First-principles data

HSE06@PBE predicts that the (010) face of HZO (Pmmn) (slab thickness = 5.4 Å) has a conduction band minimum below the vacuum level of 1.66 eV. GGA-PBEsol predicts that palladium diphosphide (C2/c) has a unit-cell parameter a of 6.784 Å, a b of 5.854 Å, a lattice constant c of 5.863 Å, a crystal density of 5.665 g cm⁻³, a ⟨dNN⟩ of 2.254 Å and a cell angle beta (conventional cell) of 122.0 degrees. In the lab, it shows a density of 5.631 g/cm³ (NiP2 type, calculated from the unit cell). GGA-PBE gives the (100) surface of CdZn2S3 (I-4m2) (3.9 Å film) a conduction band minimum below the vacuum level of 3.62 eV. r²SCAN gives a neutral Cl vacancy in RbNiCl3 (P63/mmc) (30-atom cell) (remark: not the ground state) a computed largest energy gap near the Fermi level of 1.085 eV and a computed energy gap between occupied and unoccupied states of 0.525 eV. GGA-PBE gives a neutral Mg monovacancy (V_Mg) (site 2 of 2) in Mg2GeSiO6 (R3) (periodic cell with 40 atoms) an average outward movement of the atoms coordinating the defect site of 0.084 Å and a maximum host-atom displacement Δr_max of 0.135 Å. GGA-PBE predicts that the (100) face of PtNiGe (Pmmn) (slab thickness = 4.2 Å) has a computed energy band gap of 0.00 eV. GGA-PBE gives KLaTe2 (R-3m) a unit-cell parameter a of 4.722 Å and a lattice constant c of 24.67 Å. Experiment gives it a = 4.66, c = 24.41 Å. MACE-MPA-0 (machine-learned potential) gives a neutral Si monovacancy (V_Si) (site 1 of 4) in W3MoSi8 (P2/m) (pure-element reservoirs, 24-atom supercell) a defect formation energy of 1.95 eV. r²SCAN gives Nb incorporated on the Mo sublattice (Nb_Mo) in sodium molybdate (I41/amd) (1 in every 4 substituted) a total magnetization of the cell of 1 μB and a maximum spin magnetic moment on a single atom of 0.193 μB. PBE+D3(BJ) gives a 2D sheet of Bi2SeS2 (Pm) (1 ML) a CBM effective mass of 0.14 m_e. MACE-MPA-0 (machine-learned potential) predicts that the (11-20) face of alumina (R3m) (slab thickness = 7.5 Å) has a surface energy γ of 1.42 J m-2. As measured, Al2O3 (phase not stated) has a mean surface energy of 0.905 J/m² (face). GGA-PBEsol gives a neutral Ga vacancy (site 2 of 2) in LiCdGa2 (P2/m) (24-atom cell) an average outward movement of the atoms coordinating the defect site of -0.032 Å and a maximum host-atom displacement Δr_max of 0.110 Å.